First-principles data

1. ordered Cd0.4Zn0.6S0.4Te0.6 (space group R3m, No. 160), +2.4% isotropic strain within the (0001) plane: HSE06 hybrid DFT calculated smallest direct gap 1.101 eV, energy difference ΔE with respect to the unstrained lattice 9.012 meV atom⁻¹, half-trace of the in-plane stress tensor (compression negative) 2.115 GPa
2. SrCuH3 (space group Cmc21), at 10 GPa: WC calculated smallest direct gap 1.231 eV
3. delafossite CuInO2 (space group R-3m), +1% uniaxial strain along [0001], other dimensions held: r2SCAN-L calculated smallest direct gap 0.873 eV
4. In3Ga2Sb5 (space group I-4m2): r2SCANh calculated smallest direct gap 0.418 eV
5. Ga4Al3N7 (space group R3m, No. 160): HISS calculated smallest direct gap 4.600 eV, hole effective mass (harmonic mean over directions) 0.677 m₀
6. CdMg3O4 (space group R-3m): HSE06 hybrid DFT calculated smallest direct gap 4.030 eV
7. ordered Hg0.4Zn0.6S0.6Te0.4 (space group R3m, No. 160): revPBE0 calculated smallest direct gap 0.601 eV
8. CdSiP2 (space group I-42d), +3.6% uniaxial strain along [110], other dimensions held: RS-DDH calculated smallest direct gap 1.838 eV; vs experimental value: unstrained CdSiP2 (chalcopyrite, I-42d): smallest direct gap 2.71 eV (90 K, thermoreflectance)
9. B3 BeSe, +1.2% isotropic strain within the (111) plane: GW (G0W0 from HSE06) calculated smallest direct gap 5.862 eV; vs experimental value: unstrained BeSe (zincblende, F-43m): smallest direct gap 5.5 eV (direct gap at zone centre)
10. HgMg3Se3Te (space group P3m1): optB88-vdW+SOC calculated smallest direct gap 0.224 eV
11. SbGaTe3 (space group P21/m, No. 11): HSE06+D3(BJ) calculated smallest direct gap 0.745 eV, hole effective mass (harmonic mean over directions) 0.158 m₀, isotropic shear modulus μ (Hill approximation) 16.89 GPa, VRH Young's modulus 44.27 GPa, Poisson's ratio (Hill) 0.311
12. ordered CdS0.75Te0.25 (space group Cm, No. 8): DFT (PBEsol) calculated smallest direct gap 0.350 eV
13. Ca3Al2Te6 (space group R3, No. 146), -2% isotropic strain within the (0001) plane: DD-RSH-CAM calculated smallest direct gap 2.054 eV
14. YTaN2O (space group Pmc21): GW (G0W0 from PBEsol) calculated smallest direct gap 2.871 eV; vs experimental value: YTaN2O (alloy, Pnma): band gap 2.1 eV (diffuse reflectance)
15. sphalerite-type CdSe: DFT (PBEsol) calculated smallest direct gap 0.444 eV; vs experimental value: band gap 1.7 eV (zincblende, 300 K)
16. Ba3Ti2S7 (space group I4/mmm), at 2 GPa: HSE06 hybrid DFT (remark: doubtful) calculated smallest direct gap 0.733 eV
17. ordered In0.5Ga0.5S0.5Se0.5 (space group Cm, No. 8), -0.75% isotropic strain within the (001) plane: MN15 calculated smallest direct gap 3.705 eV
18. double perovskite Sr2AlNbO6, -0.8% uniaxial strain parallel to [110]: HSE06 hybrid DFT calculated smallest direct gap 4.478 eV
19. Cd2HgTe3 (space group Cmc21): DD-r2SCANH calculated smallest direct gap 1.197 eV
20. ordered Sc0.25In0.25Al0.5N (space group R3m, No. 160), +0.5% isotropic strain within the (0001) plane: GAM calculated smallest direct gap 2.094 eV
21. AlWN3 (space group P21/m): DD-RSH-CAM calculated smallest direct gap 3.498 eV
22. Sc2Ti2O7 (space group C2/m, No. 12), constrained to the Sc2Si2O7 lattice: HSE06 hybrid DFT calculated smallest direct gap 5.460 eV
23. AlPTeSe3 (space group P1, No. 1): r2SCAN+D3(BJ) calculated smallest direct gap 1.367 eV
24. BaCa2As2 (space group P-3m1, No. 164), constrained to the BaCa2P2 lattice: HSE06 hybrid DFT calculated smallest direct gap 2.157 eV